CrThSe3 (space group Pnma)
functional: r2SCAN
average volume per atom: 24 A^3/atom

LaAsS (space group Pnma)
functional: PBE
ΔHf: -1.7 eV/atom

fcc elemental mercury
functional: r2SCAN
calculated density: 12.10 g/cc
cohesion energy: 0.45 eV/atom
density of states at the Fermi energy: 0.31 per eV per atom
experiment: Hg (solid, R-3m): density 14.193 g/cm³ (234.35 K), cohesive energy 65 kJ/mol (0 K)

Mn6NiSb6 (space group P-62m)
functional: r2SCAN
calculated density: 7.07 g/cc
formation energy with respect to competing phases: 65 meV per atom
cohesion energy: 3.23 eV/atom
density of states at the Fermi energy: 0.41 per eV per atom

Lu2CdSnO6 (space group Cm)
functional: r²SCANh
ΔHf: -2.7 eV/atom

KPdAlCl6 (space group P21/m)
functional: r2SCAN
calculated minimum direct energy gap: 1.58 eV

Ca2CoFeO6 (space group P21/c)
functional: r²SCAN+U
calculated density: 4.52 g/cc
formation energy with respect to competing phases: 48 meV per atom
density of states at the Fermi energy: 0.12 per eV per atom

TiMoBr2Cl4 (space group C2/m)
functional: r²SCAN+U+rVV10
site magnetic moment (max.): 2.15 Bohr magnetons
magnetisation μ0M: 0.00 T
energy by which FM order is favored over the best competing order: -13 meV per magnetic atom

Ta2WOs (space group F-43m)
functional: PBE
average volume per atom: 16 A^3/atom

LiIrAs (space group Pnma), no spin
functional: r2SCAN
calculated VBM–CBM gap: 0.0 eV

Cs6HgBiF2 (space group Fm-3m)
functional: PBEsol, quasi-harmonic to first order
direction-averaged linear CTE at 300 K from PBEsol: 44.0 ×10⁻⁶ K⁻¹
Grüneisen γ (PBEsol, 300 K): 1.66

NaNi2Se2 (space group I4/mmm), double counting: fixed, kelvin: 600
functional: PBEsol+DMFT at 600 K with a fixed double counting, paramagnetic
Eg (DMFT, paramagnetic): 0.0 eV
DFT+DMFT mass enhancement factor: 1.8
DMFT-calculated electronic heat capacity coefficient per f.u.: 22.6 mJ/(mol K²)
maximum persistent local magnetic moment along one axis in the paramagnetic state (DMFT): 0.3 Bohr magnetons
largest DMFT instantaneous on-site magnetic moment (z component): 1.06 Bohr magnetons

ordered MnGe0.5Si0.5Te3 (space group P31m)
functional: r2SCAN
calculated density: 5.40 g/cc
formation energy with respect to competing phases: 3 meV per atom
cohesion energy: 3.15 eV/atom
density of states at the Fermi energy: 0.45 per eV per atom

Ba2SrV2O8 (space group R3m)
functional: r2SCAN
magnetic moment per atom: 0.0 μ_B/atom

geikielite (MgTiO3) (space group R-3)
functional: r²SCAN+rVV10
ΔHf: -3.3 eV/atom
experiment: formation enthalpy -1572 kJ/mol (powder, 298 K, quoted from thermochemical tables)

CsTeF7 (space group R3)
functional: r2SCAN
magnetic moment per atom: 0.0 μ_B/atom

VN2F2 (space group P4/mmm)
functional: r²SCAN+rVV10
average volume per atom: 16 A^3/atom

CsCeCuS3 (space group Cmcm)
functional: r²SCAN+rVV10
average volume per atom: 26 A^3/atom

NaLuCl4 (space group P2/c)
functional: HSE06
calculated VBM–CBM gap: 6.4 eV

MnFe2S4 (space group I-4)
functional: r2SCAN
calculated density: 3.29 g/cc
formation energy with respect to competing phases: 41 meV per atom
cohesion energy: 4.15 eV/atom

Ag2CaSiSe4 (space group I-42m)
functional: HSE06
magnetic moment per atom: 0.0 μ_B/atom

LiScS2 (space group R-3m)
functional: the RPA on the volume (on PBEsol's orbitals)
RPA equilibrium volume: 17.62 A^3/atom

AuTiS2 (space group R-3m)
functional: r2SCAN
shear modulus of elasticity: 37 GPa
E-modulus: 97 GPa

Sn2SeBr2 (space group R-3m)
functional: r²SCAN+rVV10
average volume per atom: 31 A^3/atom